DFT results

With optB86b-vdW, we obtain for the (010) surface of Al5P2As2Sb (Cm, No. 8) (6.0 Å thick) an ionisation energy of 5.48 eV.

Calculations on Rh2NiIn3 (P-3m1, No. 164) with HSE06 yield a theoretical bandgap of 0.00 eV.

With PBEsol, we obtain for NbW2MoB4 (Amm2) (remark: doubtful: the average over energy may be far from the value at the Fermi level itself, and can even change the other way) a density of states within about 0.4 eV of the Fermi energy of 0.375 states/eV per atom.

With r²SCAN, we obtain for the (11-20) surface of RbScS2 (R-3m, No. 166) (5.7 Å thick) a surface formation energy of 0.64 J m-2.

With PBEsol, we obtain for neutral nitrogen in an interstitial position (N_i) in Sc3Zr (C2/m, No. 12) (32-atom supercell) a density of states within about 0.4 eV of the Fermi energy of 1.410 states/eV per atom.

Experiment gives RuSi (P213) a = 4.701 Å (powder) and a density of 8.25 g/cm³ (FeSi type). With HSE06, we obtain for B20 RuSi an a of 4.684 Å, a calculated density of 8.349 g cm⁻³, a nearest-neighbor distance averaged over all atoms of 2.362 Å and a mean Si–neighbor distance (13 nearest neighbors) of 2.699 Å.

Calculations on Gd3CuO6 (P-1, No. 2) with PBEsol yield an a of 3.663 Å, a b of 5.416 Å, a c of 6.764 Å, a calculated density of 8.013 g cm⁻³, a nearest-neighbor distance averaged over all atoms of 2.038 Å and a minimum interatomic distance of 1.831 Å.

Calculations on SrTiVO5 (C2/c, No. 15) with PBEsol+DMFT yield a largest paramagnetic-state d-shell local moment at long times of 0.929 Bohr magnetons and a maximum short-time (τ = 0) d-shell moment of 1.573 Bohr magnetons.

With r²SCAN, we obtain for a neutral Sn-on-Se antisite (next to 6 Pb) in Pb3SnSe2Te2 (R3m) (32-atom cell) a mean outward relaxation of the nearest neighbours around the defect of -0.007 Å and a displacement d_max of the most displaced host atom of 0.109 Å.

As measured, In0.5Ga0.5N (alloy, wurtzite, P63mc) has a band gap of 1.75 eV (film, 295 K, optical absorption). Calculations on a neutral indium-on-gallium antisite defect (InGa) (site 1 of 2) in ordered In0.5Ga0.5N (Cc, No. 9) (32-atom supercell) with PBEsol yield a theoretical width of the largest electronic gap close to E_F of 0.467 eV and a theoretical E_LUMO − E_HOMO of 0.467 eV.

Calculations on arsenic substituting for antimony (AsSb) in Zn3SbI3 (Pm, No. 6) (substitution level 1/4) with HSE12 yield a theoretical width of the largest electronic gap close to E_F of 2.239 eV and a theoretical E_LUMO − E_HOMO of 2.239 eV.

Calculations on a neutral iridium vacancy (VIr) (next to 12 Ir) in Ir3Rh (P4/mmm, No. 123) (Ir-rich case, periodic cell with 32 atoms) with r2SCAN+SOC yield an energy of formation of 1.58 eV.

Calculations on the (100) surface of Sr2AlBiO6 (I4/m, No. 87) (11.1 Å thick) with HISS yield an E_vac − E_CBM of 4.87 eV.

Calculations on a (001) film of Ti5O2 (about 8 Å thick, with Hf for the outermost Ti) with HSE06 yield a density of states within about 0.2 eV of the Fermi energy of 0.459 states/eV per atom.

Calculations on a neutral copper vacancy (VCu) (12-fold site) in Ag2Cu (P-3m1, No. 164) (36-atom supercell) with SOGGA yield a density of states within about 0.4 eV of the Fermi energy of 0.288 states/eV per atom.

Calculations on the (110) surface of SrSiAs2 (I-42d) (10.1 Å film) with r²SCAN yield an ionisation energy of 4.39 eV.